DFT results

Ti<sub>2</sub>CuSb<sub>3</sub> (titanium copper antimonide) [No. 115] was studied in DFT (PBEsol), where its mean atomic volume equals 19.1 A^3/atom. Experiment gives it a volume of 22.18 Å³/atom (diffraction).

MgMo<sub>3</sub>S<sub>4</sub> (magnesium molybdenum sulfide) [No. 2] was studied in DD-RSH-CAM with spin-orbit coupling, where its calculated band gap equals 1.87 eV.

Within r2SCAN+rVV10, Li4F3 [R-3m] is found to have a polarization contrast in reflectance at 633 nm of 87 points.

CsZnP (cesium zinc phosphide) [No. 194] was studied in PBEsol, with HSE06's band energies, where its acoustic-mode share of the resistance to electron transport, to the nearest 5 percent equals 10 %, its electron momentum scattering time equals 28 fs, its electron mobility along the highest-mobility axis (full matrix elements) equals 150 cm²/Vs, its n-type Seebeck coefficient magnitude predicted by that model for 10¹⁸ carriers/cm³ equals 440 uV/K, its electron density-of-states effective mass (HSE06) equals 0.78 m_e and its basal-plane electron mobility (tetragonal, trigonal or hexagonal crystal) equals 150 cm²/Vs.